First-principles data

When ZrGeSb (space group P4/nmm, tetragonal) (uniaxial [001] strain of +1%) is calculated with r²SCAN+SOC, the density of states within about 0.2 eV of the Fermi level is 0.331 states/eV per atom, the energy relative to the unstrained cell is 1.235 meV/atom and the uniaxial stress, positive in tension is 1.847 GPa. When delta-NbNi3 is calculated with AM05, the density of states within about 0.2 eV of the Fermi level is 0.659 states/eV per atom. When SrMgAl4 (space group P6/mmm, hexagonal) (uniaxial [11-20] strain of +2%) is calculated with SCAN, the density of states within about 0.2 eV of the Fermi level is 0.436 states/eV per atom. We ran GGA-PBEsol on LaPt4Al3 (space group R-3m, rhombohedral) (+2.25% (11-20) biaxial strain, out-of-plane dimension fixed) and found that its density of states within about 0.2 eV of the Fermi level is 0.285 states/eV per atom, its energy relative to the unstrained cell is 15.93 meV/atom and its mean in-plane stress, positive in tension is 6.173 GPa. We ran PBEsol+SOC on CdLu3N (space group Pm-3m) and found that its density of states within about 0.2 eV of the Fermi level is 0.815 states/eV per atom. When HfNi2Si2 (space group I4/mmm, tetragonal) is calculated with SCAN, the density of states within about 0.2 eV of the Fermi level is 0.496 states/eV per atom. We ran r²SCAN on 1T-titanium(IV) selenide (uniaxial [11-20] strain of +1.2%) and found that its density of states within about 0.2 eV of the Fermi level is 0.227 states/eV per atom and its mean Fermi velocity is 3.136 10⁵ m/s. We ran revTPSS on NbRhAl2 (space group P4/mmm, tetragonal) and found that its density of states within about 0.2 eV of the Fermi level is 0.386 states/eV per atom. We ran mTASK on Pb2NH (space group P-3m1, trigonal) and found that its density of states within about 0.2 eV of the Fermi level is 0.104 states/eV per atom. We ran r²SCAN on RuRh7 (space group Fm-3m) (remark: doubtful) and found that its density of states within about 0.2 eV of the Fermi level is 1.243 states/eV per atom. We ran optB88-vdW on HfSb2 (space group I4/mmm) and found that its density of states within about 0.2 eV of the Fermi level is 0.433 states/eV per atom, its mean Fermi velocity is 8.120 10⁵ m/s, its Drude plasma energy (mean over directions) is 6.455 eV, its Drude plasma energy (in the basal plane) is 6.332 eV, its Drude plasma energy (along c) is 6.693 eV and its resistivity times mean free path, ρλ (mean over directions) is 11.65 10⁻¹⁶ Ω m². We ran WC on TiPtAu2 (space group Cmcm) and found that its density of states within about 0.2 eV of the Fermi level is 0.744 states/eV per atom. We ran r²SCAN on MoCu3 (space group P4/mmm) (on the lattice of TaCu3) and found that its density of states within about 0.2 eV of the Fermi level is 0.690 states/eV per atom, its mean Fermi velocity is 4.389 10⁵ m/s, its Drude plasma energy (mean over directions) is 6.045 eV, its Drude plasma energy (in the basal plane) is 6.402 eV, its Drude plasma energy (along c) is 5.260 eV and its resistivity times mean free path, ρλ (mean over directions) is 7.674 10⁻¹⁶ Ω m². When YSn (space group Cmcm, orthorhombic) is calculated with r²SCAN+D3(BJ)-ATM, the density of states within about 0.2 eV of the Fermi level is 0.497 states/eV per atom and the mean Fermi velocity is 5.083 10⁵ m/s. When α-elemental tin (biaxially strained by +4.5% in the (001) plane) is calculated with r²SCAN+D3(BJ), the density of states within about 0.2 eV of the Fermi level is 0.065 states/eV per atom, the energy relative to the unstrained cell is 27.06 meV/atom and the mean in-plane stress, positive in tension is 2.622 GPa. We ran optB86b-vdW on ordered PtIn0.2Al0.8 (space group P4/mmm, tetragonal) and found that its density of states within about 0.2 eV of the Fermi level is 0.306 states/eV per atom. We ran AM05 on In5Sn (space group C2, monoclinic) and found that its density of states within about 0.2 eV of the Fermi level is 0.473 states/eV per atom. When ZrAl2Ge (space group I4/mmm, tetragonal) is calculated with r²SCAN, the density of states within about 0.2 eV of the Fermi level is 0.380 states/eV per atom, the mean Fermi velocity is 5.394 10⁵ m/s, the Drude plasma energy (mean over directions) is 4.592 eV, the Drude plasma energy (in the basal plane) is 4.215 eV, the Drude plasma energy (along c) is 5.266 eV and the resistivity times mean free path, ρλ (mean over directions) is 14.23 10⁻¹⁶ Ω m². We ran GGA-PBEsol on Co2HfSi2 (space group I4/mmm, tetragonal) (under an applied pressure of 4 GPa) and found that its density of states within about 0.2 eV of the Fermi level is 0.486 states/eV per atom, its shear modulus (Hill average) is 121.3 GPa, its Young's modulus (Hill average) is 308.2 GPa, its elastic constant C11 is 349.6 GPa, its elastic constant C12 is 157.7 GPa and its elastic constant C13 is 155.6 GPa. When Mo4PdSi5 (space group P4/mmm, tetragonal) (same cell size and shape as Ru4PdSi5) is calculated with r²SCAN (remark: doubtful), the density of states within about 0.2 eV of the Fermi level is 0.860 states/eV per atom. We ran HSE on CrB-type niobium monoboride (space group Cmcm, orthorhombic) (biaxially strained by +4.5% in the (010) plane) and found that its density of states within about 0.2 eV of the Fermi level is 0.203 states/eV per atom, its mean Fermi velocity is 5.697 10⁵ m/s, its energy relative to the unstrained cell is 86.05 meV/atom and its mean in-plane stress, positive in tension is 25.08 GPa. As measured, Mn2GaC (P63/mmc) has an ordered moment of 1.51 μB (film, 150 nm, for Mn, 300 K, neutron diffraction). We ran r²SCAN on MAX-phase Mn2GaC and found that its density of states within about 0.2 eV of the Fermi level is 0.371 states/eV per atom, its spin polarisation near the Fermi level is -34.75 % and its largest spin moment on one atom is 2.537 μB. We ran BLYP on Ba2TaO4 (space group I4/mmm) (at 4 GPa) and found that its density of states within about 0.2 eV of the Fermi level is 0.373 states/eV per atom. We ran HSE on Ti6IrBi (space group Pm-3) (+0.5% biaxial strain in the (001) plane) and found that its density of states within about 0.2 eV of the Fermi level is 0.434 states/eV per atom, its energy relative to the unstrained cell is 0.733 meV/atom and its mean in-plane stress, positive in tension is 1.420 GPa.